Simulation summary

We ran DFT-PBE on EuPbTe$_2$ (R-3m) (under uniaxial strain of -0.8% in the [0001] direction) and found that its mean transverse strain is 0.270 %.
We ran DFT-r2SCAN on BiClGaIn (P3m1) and found that its density of states within about 0.2 eV of the Fermi level is 0.313 states/eV per atom.
When Mn6PtNiN2 (P4/mmm) is calculated with DFT-PBEsol, the volume is 10 Å³/atom.
When GeMn$_2$Ni$_4$Zn (C2/m) (under uniaxial strain of -1.2% in the [001] direction) is calculated with DFT-PBEsol, the density of states within about 0.2 eV of the Fermi level is 0.464 states/eV per atom, the spin polarisation near the Fermi level is 4.77 %, the largest spin moment on one atom is 3.203 μB, the energy relative to the unstrained cell is 0.572 meV/atom and the uniaxial stress, positive in tension is -1.398 GPa.
When BeCdPb$_2$Ti (P4/nmm) is calculated with DFT-PBEsol (remark: doubtful), the net magnetic moment is 0.0 μB/atom.
When C$_4$GeSi$_3$Sn$_2$ (R3m) is calculated with rev-vdW-DF2, the density of states within about 0.2 eV of the Fermi level is 0.182 states/eV per atom.
When AsGa$_4$P$_3$ (Amm2) (under uniaxial strain of +2.25% in the [100] direction) is calculated with GW (G0W0@PBE), the calculated band gap is 1.8 eV. Experimentally, GaP0.75As0.25 (alloy, F-43m) has a band gap of 2.12 eV (300 K, indirect, single-crystal epitaxial film, optical measurement).
We ran HSE06@PBE on CdZn4S5 (P3m1) and found that its calculated smallest direct gap is 2.479 eV. In experiments on CdZn4S5 (alloy, F-43m), the band gap is 3.25 eV (film, 190 nm, optical absorption).
When alpha-OSn (ε$_{biax}$ = -0.8% in the (100) plane) is calculated with DFT (LDA), the lowest optical phonon at the zone centre (negative if imaginary) is 113.9 cm⁻¹.
We ran CHGNet 0.3.0 (machine-learned potential) on CoCuFe$_2$ (P2/m) (ε$_{biax}$ = +3.6% in the (001) plane) and found that its volume is 12 Å³/atom.
We ran MACE-MPA-0 (machine-learned potential) on Al$_4$As$_3$P (P-43m) and found that its shear modulus (Hill average) is 38.31 GPa, its Young's modulus (Hill average) is 100.4 GPa, its elastic constant C11 is 121.5 GPa, its elastic constant C12 is 72.08 GPa and its elastic constant C44 is 51.39 GPa.
When As$_2$GaIn$_2$P (Cm) is calculated with r²SCAN+D4, the mean electron effective mass is 0.05 m_e.
We ran DFT-PBEsol on hexagonal WSi2 (P6222) (+1.5% biaxial strain in the (10-10) plane) and found that its energy relative to the unstrained cell is 9.610 meV/atom and its mean in-plane stress, positive in tension is 7.566 GPa.
We ran optB88-vdW on As$_2$MnNi (P-3m1) (ε$_{biax}$ = -3.6% in the (0001) plane) (remark: not the ground state) and found that its density of states within about 0.2 eV of the Fermi level is 0.533 states/eV per atom, its mean Fermi velocity is 4.793 10⁵ m/s, its spin polarisation near the Fermi level is -23.93 % and its largest spin moment on one atom is 2.317 μB.
When Fe$_2$NbZr (Amm2) is calculated with BLYP, the volume is 16 Å³/atom.
When GaIn$_5$P$_6$ (P-4m2) is calculated with DFT-r2SCAN, the calculated band gap is 1.1 eV.
We ran DFT-HSE06 on Al$_2$SSe (P3m1) ((0001)-plane biaxial strain: +1.6%, cell clamped out of plane) and found that its calculated band gap is 2.0 eV.
When AlAsGa$_2$P$_2$ (P3m1) is calculated with GFN1-xTB (tight binding), the bulk modulus is 64 GPa.
We ran DFT-PBEsol on AuIn$_2$Sn$_2$ (Aea2) (ε$_{biax}$ = +4.5% in the (001) plane) and found that its density of states within about 0.2 eV of the Fermi level is 0.382 states/eV per atom and its mean in-plane stress, positive in tension is 1.234 GPa.
When GeO$_2$Zn (Cmc2$_1$) is calculated with MACE-MPA-0 (machine-learned potential), the formation energy is -1.3 eV/atom.
We ran DFT-r2SCAN on CNTiV (P4/mmm) (under uniaxial strain of +2% in the [001] direction) and found that its calculated band gap is 0.0 eV.
We ran DFT-PBEsol on O$_3$Sc$_2$ (R-3c) (under an applied pressure of 15 GPa) and found that its volume is 11 Å³/atom. Measurements on O3Sc2 (Ia-3) at ambient pressure find a volume of 11.92 Å³/atom (diffraction).
We ran PBE+rVV10L on O$_6$SnSr$_2$Ti (P4/mmm) and found that its volume is 13 Å³/atom.
We ran DFT-PBE on C$_2$HfTi (P4/mmm) and found that its lattice constant a is 3.199 Å, its lattice constant c is 4.507 Å, its density is 9.014 g/cm³ and its mean distance to the nearest neighbour is 2.254 Å.